Computed values

Within the RPA on the volume (on r2SCAN's orbitals), NaFeO3 [No. 63] is found to have a volume by the RPA of 9.94 Å³ per atom.
Within the RPA on the volume (on r2SCAN's orbitals), ZrW2B4 [Immm] is found to have a volume by the RPA of 10.19 Å³ per atom.
Within the RPA on the volume (on r2SCAN's orbitals), Si3O4N2H2 [No. 15] is found to have a volume by the RPA of 10.96 Å³ per atom.
Within the RPA on the volume (on r2SCAN's orbitals), LiTcO4 [No. 63] is found to have a volume by the RPA of 12.93 Å³ per atom.
BaYAuSe3 [C2/m] was studied in the RPA on the volume (on r2SCAN's orbitals), where its volume by the RPA equals 29.81 Å³ per atom.
In experiments on ZrIr3 (Pm-3m), the volume is 15.29 Å³/atom (diffraction). L12 ZrIr3 was studied in the RPA on the volume (on r2SCAN's orbitals), where its volume by the RPA equals 15.43 Å³ per atom.
When Li2O (Fm-3m) is measured, the volume is 8.19 Å³/atom (diffraction). Li2O [No. 189] was studied in the RPA on the volume (on r2SCAN's orbitals), where its volume by the RPA equals 7.47 Å³ per atom.
Within the RPA on the volume (on r2SCAN's orbitals), LiCrBO3(OH) [Cc] is found to have a volume by the RPA of 7.56 Å³ per atom.
Within the RPA on the volume (on r2SCAN's orbitals), LaAl2 [I41/amd] is found to have a volume by the RPA of 25.22 Å³ per atom.